vdW-DF2 gives a two-dimensional (2D) nanosheet of MoO₂Br₂ in Cc, No. 9 (2 ML) a computed direct band gap of 0.913 eV.
HSE06@PBE gives the (101) surface of SrBaCl₄ in P4/mmm, No. 123 (12.3 Å thick film) a computed direct band gap of 6.531 eV.
In experiments on bulk GeO2 (rutile, P42/mnm), the band gap is 4.6 eV. PBE0@PBE predicts that the (100) surface of rutile GeO₂ (6.6 Å thick film) has a computed direct band gap of 4.987 eV.
As measured, GeBi2Te4 (R-3m) has a band gap of 0.2 eV. SCAN predicts that GeBi₂Te₄ in R-3m, No. 166 has a computed direct band gap of 0.551 eV.